We ran r2SCAN meta-GGA on CuNbSe₃ in R3̄, no. 148 (remark: doubtful: two programs disagree under PBEsol) and found that its real part of the complex refractive index at 589 nm is 2.696.
When CaPAsO₆ in P312, no. 149 is calculated with DFT (PBEsol), the calculated band gap Eg is 4.11 eV.
When Cs3Na6SbAs2O12 in I222 is calculated with r2SCAN meta-GGA, the longest As bond length in the first coordination shell is 1.712 Å.
When C₇H₈O₂S in P1̄, no. 2 is calculated with r2SCAN+D3(BJ) (remark: doubtful), the directionally averaged hole effective mass (harmonic mean) is 3.768 mₑ.
We ran r2SCAN meta-GGA on WAlO₄ in Cmmm, no. 65 and found that its density is 7.656 g/cm3 and its mean NN distance is 1.895 Å. Experimentally, WAlO4 (C2/m) has a density of 7.69 g/cm³ (single crystal).
When MoCl₄ in Cmmm, no. 65 is calculated with rev-vdW-DF2, the density is 3.442 g/cm3, the mean NN distance is 2.348 Å, the a is 8.016 Å, the b is 8.757 Å, the lattice parameter c is 3.268 Å and the average Mo-site bond length (6 nearest neighbors) is 2.386 Å. When MoCl4 (phase not stated) is measured, the density is 3.2 g/cm³.
We ran PET-MAD-S 1.6 (machine-learned potential) on Rb2BaZn2S4 in P-1 (P-1 order with 50% unlike pairs) and found that its formation energy from the elements is -1.45 eV per atom.
When L12 TiPt3 in Pm-3m (-1% uniaxial strain along [001]) is calculated with HSE06 hybrid DFT, the calculated band gap Eg is 0.00 eV.
We ran MACE-MPA-0 (machine-learned potential) on Zr₄Si₂CN in P3̄m1, no. 164 and found that its compression modulus is 149 GPa.
We ran vdW-DF-cx on Sr2TeI2 in R-3m and found that its lowest zone-centre optic mode frequency (negative when imaginary) is 48.72 cm-1.
We ran LDA+SOC on Ar in Im3̄m, no. 229 (at 2 GPa) and found that its CBM effective mass is 0.51 mₑ. When Ar (solid, Fm-3m) at ambient pressure is measured, the electron mass is 0.5 m_e (from Wannier series of Xe impurity, impurity exciton spectra).
When ordered In₀.₈Ga₀.₂Sb in I4̄, no. 82 is calculated with DFT (PBEsol), the compression modulus is 44 GPa.
We ran r2SCAN meta-GGA on Cu₂Co₃ in Fmmm, no. 69 (at 5 GPa) and found that its magnetization M is 1.10 μB/atom.
When Pb₄SnSe₂Te₃ in R3̄m, no. 166 is calculated with optPBE-vdW (remark: doubtful), the directionally averaged hole effective mass (harmonic mean) is 0.123 mₑ.
When Na2O in P42/mnm is calculated with DFT (PBEsol) (remark: doubtful), the directionally averaged hole effective mass (harmonic mean) is 1.163 mₑ.
We ran SCAN+rVV10 on MgCu₂SiSSe₃ in Cm, no. 8 and found that its CBM effective mass is 0.18 mₑ.
We ran r2SCAN+D3(BJ) on C₃H₃BrN₂S₃ in P2₁/m, no. 11 and found that its directionally averaged hole effective mass (harmonic mean) is 2.533 mₑ.
We ran r2SCAN+SOC on ordered Sc₀.₆In₀.₄N in Immm, no. 71 and found that its CBM effective mass is 0.34 mₑ.
When SrPdAs in P6̄m2, no. 187 is calculated with DFT (PBEsol), the formation energy from the elements is -0.96 eV per atom.
We ran DFT (PBEsol) on K2FeSe2 in Ibam and found that its Debye temperature from elastic wave velocities is 195.0 K.
We ran DFT-LDA on CCl₄ in I4̄2m, no. 121 and found that its calculated minimum direct energy gap is 3.824 eV.
When CoNi6Ga in P4/mmm is calculated with mBEEF, the calculated band gap Eg is 0.00 eV.
We ran r2SCAN meta-GGA on Ti₂NbMn₃ in P4/mmm, no. 123 (-2.25% uniaxial strain along [001]) (remark: doubtful: the k-mesh, or the interpolation on it, may be too coarse) and found that its near-Fermi-level density of states (DOS, window half-width ≈ 0.2 eV) is 0.911 states/eV per atom.
When Fe₇Pt₂Ni₅ in P4/mmm, no. 123 is calculated with DFT (PBEsol), the magnetization M is 1.60 μB/atom.
When Cs₂RbFeF₆ in I4/m, no. 87 is calculated with DFT (PBEsol), the density is 4.477 g/cm3, the mean NN distance is 2.248 Å, the a is 6.473 Å, the lattice parameter c is 9.224 Å and the average Fe-site bond length (6 nearest neighbors) is 1.949 Å.
When Au₂GaSb₂ in Cmc2₁, no. 36 is calculated with SevenNet-l3i5 (machine-learned potential), the lowest zone-centre optic mode frequency (negative when imaginary) is 18.85 cm-1.
We ran r2SCAN meta-GGA on YNbN2 in P-6m2 and found that its near-Fermi-level density of states (DOS, window half-width ≈ 0.4 eV) is 0.288 states/eV per atom and its total-energy difference E − E(ordered P63/mmc) is 168.7 meV atom⁻¹.
When Cu2Au3Sb in Cmmm is calculated with HSE12s, the Debye temperature from elastic wave velocities is 172.5 K.
When HgTe in P6₃/mmc, no. 194 is calculated with r2SCAN meta-GGA (remark: doubtful: it relaxed to a cell whose proportions differ from the given one's by over 8%), the average volume per atom is 36.5 Å³/atom. Experimentally, HgTe (F-43m) has a volume of 33.85 Å³/atom (diffraction).
When NbWB₂ in P1, no. 1 (P1 order with 55% unlike pairs) is calculated with DFT (PBEsol) (remark: doubtful: it relaxed to a cell whose proportions differ from the given one's by over 8%), the formation energy from the elements is -0.66 eV per atom.
When MnRhAs in P6̄2m, no. 189 (spins parallel) is calculated with PBEsol+SOC, the magnetization M is 1.06 μB/atom.
We ran r2SCAN meta-GGA on VTa8 in I4/mmm and found that its density is 15.73 g/cm3, its mean NN distance is 2.802 Å, its a is 9.828 Å, its lattice parameter c is 3.275 Å and its average Ta-site bond length (8 nearest neighbors) is 2.844 Å.